Calculated properties

| compound | space group | system | theory | remark | result | lab value |
|---|---|---|---|---|---|---|
| cubic perovskite BaZrO₃ | - | (001)-plane biaxial strain: +3% | AM05 | - | theoretical min. direct gap 3.079 eV | unstrained BaZrO3 (cubic perovskite, Pm-3m): smallest direct gap 4.86 eV (UV-visible transmittance) |
| orthorhombic Mn₂PtNi₅ | Pmmm | uniaxially strained by +1% along [100] | DFT-PBEsol | - | cell volume per atom 11.5 A^3/atom | - |
| HTT La₂CuO₄ | - | - | DFT (r2SCAN) | - | average DOS within approximately ±0.4 eV of the Fermi level 0.147 states/eV per atom | - |
| Nb3MoS5Se3 | Pm | - | PBE+D3(BJ) | - | theoretical density 5.564 g cm⁻³; average nearest-neighbor distance 2.474 Å; lattice parameter along the a axis 5.733 Å; cell parameter along the b axis 3.309 Å; lattice constant c 12.14 Å; β angle of the conventional unit cell 90.21 deg | - |
| cubic GaP | F4̄3m | same cell size and shape as InP | DFT (LDA) | without LO-TO splitting | highest phonon wavenumber at q = 0 (without LO–TO splitting) 284 cm⁻¹ | unstrained GaP (zinc blende, F-43m): highest zone-centre phonon 367 cm⁻¹ (Raman spectroscopy) |
| cubic SiSn | Fm3̄m | - | DFT (r2SCAN) | - | cell volume per atom 22.2 A^3/atom | - |
| InGa3Se4 | P3m1 | - | PBE0 | - | theoretical min. direct gap 2.052 eV | - |
| GaAlAsSb | P3m1 | -1.6% uniaxial strain along [0001] | DFT (LDA) | - | strain energy 2.539 meV/atom; uniaxial stress (tension positive) -2.053 GPa | - |
| cubic W₂Co₂₁B₆ | Fm3̄m | - | DFT-PBE | - | net magnetic moment μ 0.62 μB/atom | - |
| InGa3Al2N6 | Cm | - | DFT-PBE | - | direction-averaged hole mass mh (harmonic mean) 0.565 m_e; shear modulus (VRH average) 95.41 GPa; Hill Young's modulus EH 240.8 GPa; Poisson's ratio (Voigt–Reuss–Hill average) 0.262; calculated Vickers hardness (empirical relation) 14.41 GPa | - |
| cubic Ba₂ZrTiO₆ | Fm3̄m | uniaxially strained by -1.5% along [110] | DFT (LDA) | doubtful | direction-averaged hole mass mh (harmonic mean) 1.161 m_e | - |
| CdHgZnSe3 | Imm2 | -1.5% uniaxial strain along [100] | DFT-PBEsol | - | strain energy 1.012 meV/atom; uniaxial stress (tension positive) -0.783 GPa | - |
| hcp Ir | - | - | GFN1-xTB (tight binding) | - | cell volume per atom 15.4 A^3/atom | Ir (Fm-3m): volume 14.15 Å³/atom (diffraction) |
| TiS | P63/mmc | +2.25% biaxial strain in the (0001) plane | DFT-PBE | - | cell volume per atom 15.3 A^3/atom | unstrained TiS (P63/mmc): volume 15.18 Å³/atom (diffraction) |
| Cd3SeTe2 | Imm2 | +2.25% biaxial strain in the (001) plane, other dimensions held | DFT-PBEsol | - | electron band mass 0.04 m_e | - |
| orthorhombic HfSi₂O₆ | C222 | (100)-plane biaxial strain: -2.4% | WC | - | strain energy 8.241 meV/atom; mean in-plane stress σ∥ (positive = tensile) -3.194 GPa | - |
| trigonal CdMn₃Te₄ | P3̄m1 | at 4.5 GPa | optB86b-vdW | - | average DOS within approximately ±0.2 eV of the Fermi level 0.472 states/eV per atom; near-EF spin polarization 16.11 %; maximum local spin moment 3.797 μ_B | - |
| tetragonal NbZrC₂ | P4/mmm | - | DFT (LDA) | - | average DOS within approximately ±0.2 eV of the Fermi level 0.306 states/eV per atom | - |
| tetragonal NaSb₂NbO₆ | P4mm | - | DFT (LDA) | doubtful: the gap is so narrow that the bands may be inverted | direction-averaged hole mass mh (harmonic mean) 0.985 m_e | - |
| Pd6GeSi2 | P-6 | at 9 GPa | DFT-PBEsol | - | lattice parameter along the a axis 6.488 Å; lattice constant c 3.361 Å; theoretical density 10.40 g cm⁻³; average nearest-neighbor distance 2.449 Å; shortest Ge–neighbor distance in the first coordination shell 2.417 Å; d_max from Ge to its first coordination shell 2.681 Å | - |
| InGa3Al2P6 | Cm | - | PET-MAD-S 1.6 (machine-learned potential) | - | ΔEf -0.55 eV atom⁻¹ | - |
| monoclinic Hg₄GeS₆ | Cc | (001)-plane biaxial strain: +0.75% | PET-OMAD-S+D3(BJ) (machine-learned potential) | - | strain energy 0.550 meV/atom; mean in-plane stress σ∥ (positive = tensile) 0.537 GPa | - |
| RuCo2NiSi8 | Cm | - | PET-OMat-S (machine-learned potential) | - | lowest q = 0 optical phonon frequency ν_opt (minus sign if imaginary) 79.69 cm⁻¹ | - |
| hexagonal VMo₃S₈ | P6̄m2 | - | PBE+D3(BJ) | doubtful | average DOS within approximately ±0.4 eV of the Fermi level 0.210 states/eV per atom | - |